{"compound": "rock-salt ScS", "system": "+1.6% uniaxial strain along [001]", "method": "r2SCAN", "electronic DOS in a window of about ±0.2 eV centered on the Fermi energy [states/eV per atom]": 0.525, "Fermi-surface average of vF [10⁵ m/s]": 7.285, "Drude ħω_p (rms average over x, y and z) [eV]": 6.650, "basal-plane Drude plasma energy ħω_p [eV]": 6.716, "Drude plasma frequency for light polarized along c [eV]": 6.516, "ρ × λ (directional average) [10⁻¹⁶ Ω m²]": 8.652}
{"compound": "rock-salt YS", "system": "at 1.5 GPa", "method": "PBEsol", "electronic DOS in a window of about ±0.2 eV centered on the Fermi energy [states/eV per atom]": 0.429, "Fermi-surface average of vF [10⁵ m/s]": 9.154, "arithmetic mean of the Voigt and Reuss shear moduli [GPa]": 51.60, "isotropic Young's modulus in the Voigt–Reuss–Hill (VRH) scheme [GPa]": 134.0, "C11 [GPa]": 280.3, "C12 [GPa]": 25.80, "measured": "YS (Fm-3m): shear modulus 48.9 GPa (from the elastic constants, on a single crystal); YS (Fm-3m) at ambient pressure: Young's modulus 125.5 GPa (single crystal, isotropic average of ultrasonic single-crystal elastic constants), C11 250 GPa, C12 20 GPa"}
{"compound": "B2 RuAl", "space_group": "Pm-3m, #221", "method": "optB88-vdW", "electronic DOS in a window of about ±0.2 eV centered on the Fermi energy [states/eV per atom]": 0.809, "Fermi-surface average of vF [10⁵ m/s]": 5.465}
{"compound": "hcp Ag", "system": "+3% uniaxial strain along [1-100], other dimensions held", "method": "revPBE", "electronic DOS in a window of about ±0.2 eV centered on the Fermi energy [states/eV per atom]": 0.291, "Fermi-surface average of vF [10⁵ m/s]": 13.40, "Drude ħω_p (rms average over x, y and z) [eV]": 8.859, "ρ × λ (directional average) [10⁻¹⁶ Ω m²]": 8.823, "σ (uniaxial, tension positive) [GPa]": 3.775, "measured": "unstrained Ag (Fm-3m): plasma energy 9.17 eV (Drude fit to measured dielectric function)"}
{"compound": "hexagonal niobium vanadium nitride Nb2VN3", "space_group": "P-6m2, #187", "method": "AM05+SOC", "electronic DOS in a window of about ±0.2 eV centered on the Fermi energy [states/eV per atom]": 0.147}
{"compound": "cubic scandium silver nitride Sc3AgN", "space_group": "Pm-3m, #221", "system": "on the lattice of Sc3InN", "method": "LDA", "electronic DOS in a window of about ±0.2 eV centered on the Fermi energy [states/eV per atom]": 1.436}
{"compound": "ε-TiH2", "space_group": "I4/mmm, #139", "method": "PBE", "electronic DOS in a window of about ±0.2 eV centered on the Fermi energy [states/eV per atom]": 0.403, "Fermi-surface average of vF [10⁵ m/s]": 2.400, "Drude ħω_p (rms average over x, y and z) [eV]": 3.098, "basal-plane Drude plasma energy ħω_p [eV]": 3.018, "Drude plasma frequency for light polarized along c [eV]": 3.253, "ρ × λ (directional average) [10⁻¹⁶ Ω m²]": 15.18}
{"compound": "tetragonal intermetallic La2Bi", "space_group": "I4/mmm, #139", "method": "PBEsol", "electronic DOS in a window of about ±0.2 eV centered on the Fermi energy [states/eV per atom]": 1.408, "arithmetic mean of the Voigt and Reuss shear moduli [GPa]": 30.10, "isotropic Young's modulus in the Voigt–Reuss–Hill (VRH) scheme [GPa]": 75.94, "C11 [GPa]": 81.93, "C12 [GPa]": 34.77, "C13 [GPa]": 34.66}